compound; space group; case; experiment; functional; remark; result
Cu2KSe2; #139; -; -; r²SCAN; -; "lattice constant a 3.924 Å; lattice constant c 13.902 Å"
N/F co-substituted rutile TiO2 (1 N and 1 F per 16 f.u., each replacing one O); -; lowest arrangement found, stress-free, space group Fmm2, the ideal rutile cell's axes a ≤ b; -; r2SCAN+rVV10; not checked against measurements; "lattice constant a 4.594 Å; lattice constant b 4.594 Å; lattice constant c 2.958 Å; volume per formula unit 31.21 Å³; largest deviation of a cell angle from 90° 0.5 degrees"
orthorhombic Pca2₁ ZrO2; -; (111) film, -1% epitaxial strain; -; r²SCAN; not checked against measurements; "lattice constant a 5.262 Å; lattice constant b 5.053 Å; lattice constant c 5.081 Å"
halite-type Ga0.75Sc0.25N with aluminum replacing 25% of the host cations; -; fully relaxed Ga24Sc12Al12N48 supercell, one special quasi-random structure; -; r2SCAN+rVV10; -; lattice constant a 4.251 Å
NaCl-type AlN with 4.17% Ca and 2.08% Ta substitution on the cation sublattice; -; fully relaxed Al45Ca2TaN48 supercell, one special quasi-random structure; -; PBEsol; not checked against measurements; lattice constant a 4.096 Å
polar orthorhombic (Pca21) Hf0.5Zr0.5O2 with La on 12.5% of the cation sites, Ce on 6.25% of the cation sites and compensating vacancies on 3.12% of the O sites; -; stress-free, one quasi-random Hf13Zr13La4Ce2O62 cell; -; LDA; "not checked against measurements; the polar phase is strongly distorted"; "lattice constant a 5.215 Å; lattice constant b 5.121 Å; lattice constant c 5.123 Å"
Ge-alloyed polar Pca2₁ Hf0.5Zr0.5O2 with Ge on 6.25% of cation sites; -; (001) film, 0% biaxial strain, one Hf15Zr15Ge2O64 SQS; -; r²SCAN; not checked against measurements; "lattice constant a 5.302 Å; lattice constant b 5.028 Å; lattice constant c 5.065 Å"
halite-type AlN with scandium replacing 20.8% of the host cations; -; fully relaxed Al38Sc10N48 supercell, one special quasi-random structure; -; r²SCAN; -; lattice constant a 4.153 Å
Ga2Ni6Y3; #229; -; -; r²SCAN; -; lattice constant a 8.851 Å
(In, Cl) co-doped rutile TiO2 with 2 In replacing Ti and 2 Cl replacing O in 8 formula units; -; lowest arrangement found, stress-free, space group Imma, the ideal rutile cell's axes a ≤ b; -; LDA; not checked against measurements; "lattice constant a 4.784 Å; lattice constant b 4.784 Å; lattice constant c 3.083 Å; volume per formula unit 35.06 Å³; largest deviation of a cell angle from 90° 6.4 degrees"
B2 PdCu; Pm-3m; -; a = 2.99 Å (CsCl type); PBEsol; -; lattice constant a 2.962 Å
perovskite CaTiO3 containing 1 Ca vacancy and 2 interstitial H per 8 formula units; -; stress-free P1 cell, most stable ordering found, pseudocubic frame with a ≤ b ≤ c; -; PBEsol; not checked against measurements; "lattice constant a 3.796 Å; lattice constant b 3.803 Å; lattice constant c 3.825 Å; volume per formula unit 55.22 Å³; mean bond angle at the anions that join octahedra 152.3 degrees; largest deviation of a cell angle from 90° 1.0 degrees"
AuPb2; #140; -; a = 7.31, c = 5.644 Å (diffraction); r²SCAN; -; "lattice constant a 7.405 Å; lattice constant c 5.740 Å"
HfO2 (polar orthorhombic, Pca2_1) co-doped with La on 3.12% and Al on 3.12% of cation sites, with charge-compensating vacancies on 1.56% of the O sublattice; -; fully relaxed Hf30LaAlO63 supercell, one special quasi-random structure; -; r²SCAN; not checked against measurements; "lattice constant a 5.247 Å; lattice constant b 5.021 Å; lattice constant c 5.079 Å"
SrTiO3 (perovskite, 4 f.u. cell, 1 Ba in place of Sr); -; (001) film at +2% biaxial strain, space group Pmm2, pseudocubic axes a ≤ b; -; r2SCAN+rVV10; "not checked against measurements; functionals give different space groups; for one orientation of the dopants"; "lattice constant a 4.003 Å; lattice constant b 4.003 Å; lattice constant c 3.868 Å; volume per formula unit 61.96 Å³; mean bond angle at the anions that join octahedra 172.1 degrees"
halite-type AlN with scandium replacing 29.2% of the host cations; -; fully relaxed Al34Sc14N48 supercell, one special quasi-random structure; -; PBEsol; -; lattice constant a 4.191 Å